First-principles data

Task: estimate the DFT (r2SCAN) result for Nb2Fe3 [I4/mmm, no. 139].
Answer: density 8.342 g/cm³, mean distance to the nearest neighbour 2.607 Å, lattice constant a 3.057 Å, lattice constant c 15.05 Å and mean distance from the Fe site to its 14 nearest neighbours 2.802 Å

Task: estimate the MGGAC result for AgPSe2 [R-3m] (remark: doubtful: the gap is so narrow that the bands may be crossed or inverted).
Answer: theoretical smallest direct gap 0.825 eV

Q: What does DFT (r2SCAN) give for ZnAl2O4 spinel [Fd-3m] (+1% uniaxial strain along [110], other dimensions held)?
A: The energy relative to the unstrained cell is 1.030 meV/atom and the uniaxial stress, positive in tension is 3.827 GPa.

Q: What does DFT-PBEsol give for BaLaNO [R3m, no. 160] ((0001) in-plane biaxial strain of -2.4%, no out-of-plane cell relaxation)?
A: The hole mass (harmonic mean over directions) is 1.016 m_e, the energy relative to the unstrained cell is 17.56 meV/atom and the mean in-plane stress, positive in tension is -6.162 GPa.

Q: What does DFT-PBEsol give for Mg2Y3 [P4/mmm, no. 123] (at 3 GPa) (remark: doubtful)?
A: The refractive index at 193 nm is 1.241.

Q: What does DFT (r2SCAN) give for Pb7SSe4Te2 [R-3m]?
A: The formation energy is -0.62 eV per atom.

Q: What does SevenNet-0 (machine-learned potential) give for rutile ZnF2 [P4_2/mnm, no. 136] (remark: without LO-TO splitting)?
A: The highest zone-center phonon is 476 cm⁻¹.
When it is measured, the highest zone-centre phonon is 522 cm⁻¹ (rutile, single crystal, B2g mode).

Task: estimate the r2SCAN+rVV10 result for In4AlP4Sb [Imm2, no. 44].
Answer: theoretical smallest direct gap 0.671 eV

Task: estimate the DFT-PBEsol result for monoclinic ZrO2 [P2_1/c, no. 14] ([001] axis strained uniaxially by -1.5%).
Answer: electron effective mass 1.38 electron masses

Task: estimate the DFT (r2SCAN) result for MgSe2 [P63/mmc] (remark: doubtful: it includes the strain energy of another functional's geometry).
Answer: energy relative to the Pa-3 structure 635.6 meV/atom

Q: What does PET-OMat-S+D3(BJ) (machine-learned potential) give for kyanite (Al2SiO5) ((100) biaxial strain, ε = -3.6%)?
A: The energy relative to the unstrained cell is 32.49 meV/atom and the mean in-plane stress, positive in tension is -16.33 GPa.

Q: What does DFT-PBEsol give for Sr2BiI [R-3m] (remark: without LO-TO splitting)?
A: The highest zone-center phonon is 131 cm⁻¹.

Task: estimate the DFT (r2SCAN) result for Sr2AsBr [R-3m] (on the lattice of Sr2AsCl).
Answer: theoretical band gap 1.62 eV

Task: estimate the DFT-PBEsol result for chalcopyrite AgAlSe2 [I-42d, no. 122].
Answer: volume 24.1 Å³ per atom
In experiments on AgAlSe2 (I-42d), the volume is 23.83 Å³/atom (diffraction).

Task: estimate the DFT (r2SCAN) result for Co2Pd6Ni [Fmmm, no. 69] ((001) biaxial strain, ε = -0.75%).
Answer: lattice constant a 3.807 Å, lattice constant b 11.15 Å, lattice constant c 11.64 Å, density 10.95 g/cm³, mean distance to the nearest neighbour 2.591 Å and shortest distance from Pd to its first shell of neighbours 2.590 Å

Q: What does MS2 give for ZrHfCu [P4/nmm, no. 129]?
A: The density of states within about 0.2 eV of the Fermi level is 0.574 states/eV per atom.